{"formula": "EuGaGeH", "sg": "P3m1, No. 156", "xc": "r²SCAN", "maximum local moment m_max [μ_B]": 6.65, "magnetization [T]": 1.13, "absolute DOS spin polarization at E_F [%]": 33, "energy gain of the FM state over the most stable alternative spin configuration [meV per magnetic atom]": 5}
{"formula": "YCuSe2", "sg": "P3m1, No. 156", "xc": "r²SCAN", "ρ [g/cc]": 5.58, "decomposition energy (negative if stable) [meV per atom]": 12, "atomisation energy per atom [eV per atom]": 4.69, "lab value": "YCuSe2 (trigonal, P-3): density 5.57 g/cm³ (X-ray)"}
{"formula": "Ga-doped Si with a doping level of 10^17.2 cm⁻³ and a growth temperature of 850 °C", "xc": "HSE (25% exact exchange in Si, 33% in Ge) defect energies with mass action", "remark": "an upper limit", "log10(compensating charge concentration [cm^-3])": 12}
{"formula": "Heusler ScNi2Sn", "sg": "Fm-3m, No. 225", "case": "neutral vacancy on the Ni sublattice (VNi)", "xc": "r²SCAN", "change in net magnetic moment per vacancy [μ_B]": 0.00}
{"formula": "Cu4AuSc5O10", "sg": "R-3m, No. 166", "case": "(10-110) face", "xc": "DD-RSH-CAM, with the vacuum from r²SCAN", "DD-RSH-CAM ionization potential [eV]": 5.48, "depth of the DD-RSH-CAM conduction band minimum below the vacuum level [eV]": 1.49}
{"formula": "Sr2Pd2In", "sg": "C2/c, No. 15", "case": "(11-1) face", "xc": "r²SCAN", "work function Φ [eV]": 2.94}
{"formula": "zinc(II) chloride (ZnCl2)", "sg": "P-3m1, No. 164", "xc": "HSE06", "calculated bandgap energy [eV]": 5.85}
{"formula": "rubidium germanium tribromide (RbGeBr3)", "sg": "P2_1/m, No. 11", "xc": "r²SCAN+rVV10", "V/N [Å³/atom]": 33.8, "lab value": "RbGeBr3 (Pna21): volume 34.80 Å³/atom (diffraction)"}
{"formula": "CsCuCl2", "sg": "R-3m, No. 166", "case": "spin-unpolarized", "xc": "r²SCAN+rVV10", "ρ [g/cc]": 3.61, "atomisation energy per atom [eV per atom]": 3.32}
{"formula": "L12 ScIr3", "sg": "Pm-3m", "case": "(111) surface", "xc": "RPBE", "RPBE activation energy for N2 dissociation from the gas phase [eV]": 0.72, "ΔE‡(N2* dissociation, RPBE) [eV]": 0.98, "RPBE energy of the N2 dissociation transition state relative to the gas-phase molecule and clean surface [eV]": 0.72, "RPBE molecular adsorption energy of N2 [eV]": -0.26, "DFT-RPBE energy of side-by-side N2 dissociation products [eV]": 0.23}
{"formula": "YAgTe2", "sg": "P3m1, No. 156", "case": "vacancy on the Ag sublattice (VAg)", "xc": "r²SCAN, against HSE06's band edges", "donor depth below E_c [eV]": 1.78}
{"formula": "Y2Os5B4", "sg": "Fmmm, No. 69", "case": "(010) face", "xc": "RPBE", "ΔE_N (RPBE) [eV]": -2.10}
{"formula": "PdSb2F14", "sg": "P-1, No. 2", "xc": "HSE06", "calculated bandgap energy [eV]": 2.32}
{"formula": "PdS6Cl2", "sg": "P2_1/c, No. 14", "xc": "vdW-DF3-opt2", "ρ [g/cc]": 2.60, "decomposition energy (negative if stable) [meV per atom]": 33}
{"formula": "Li2GeF6", "sg": "P-31m", "xc": "r²SCAN+rVV10", "magnetic moment per atom [Bohr magnetons per atom]": 0.00}
{"formula": "Ba5Ta2O10", "sg": "C2, No. 5", "xc": "r²SCAN", "formation enthalpy [eV per atom]": -3.17}